PET-OMat-S (machine-learned potential) run on Li8GeO6 (space group P6_3cm, #185), -0.5% [1-100] uniaxial strain finished: energy relative to the unstrained cell = 0.089 meV/atom, uniaxial stress, positive in tension = -0.602 GPa
r2SCAN+D3(BJ) run on alpha-mercuric iodide finished: volume = 40.9 Å³/atom; vs observed: volume 39.46 Å³/atom (diffraction)
vdW-DF-C09 run on potassium hexabromostannate (space group P2_1/c, #14), -1% biaxial strain parallel to (001) (remark: doubtful) finished: hole mass (harmonic mean over directions) = 3.613 m_e
PBE+D3 run on BiSb3Se3Te3 (space group R3m, #160) finished: calculated band gap = 0.20 eV
DFT-PBE run on TlBiTeSe (space group C2/m, #12) finished: calculated band gap = 0.39 eV
PET-OMAD-S+D3(BJ) (machine-learned potential) run on Li2PBiO6 (space group R3, #146) finished: elastic constant C44 = 18.94 GPa, Poisson's ratio (Hill average) = 0.278, longitudinal speed of sound in a polycrystal = 4.925 km/s, transverse speed of sound in a polycrystal = 2.732 km/s, elastic Debye temperature = 422.5 K
MACE-MPA-0+D3(BJ) (machine-learned potential) run on ScSb3Se2Te4 (space group R3m) finished: elastic constant C44 = 19.02 GPa, Poisson's ratio (Hill average) = 0.274
DFT (LDA) run on 2H-molybdenum ditelluride finished: volume = 24.4 Å³/atom; vs observed: volume 24.96 Å³/atom (diffraction)
PBE+D3(BJ) run on vanadium(II) bromide (space group P-3m1, #164), at the lattice parameters of VI2 finished: net moment = 1.00 μB/atom
DFT-PBEsol run on HgGa2S4 (space group Fmm2) finished: energy relative to the I-4 order = 12.41 meV/atom
DFT-PBE run on Ni9Al2Ge (space group P-3m1, #164) finished: net moment = 0.11 μB/atom
DFT-PBE run on ZrVCN (space group P4/mmm, #123) (remark: doubtful) finished: energy of formation = -0.96 eV/atom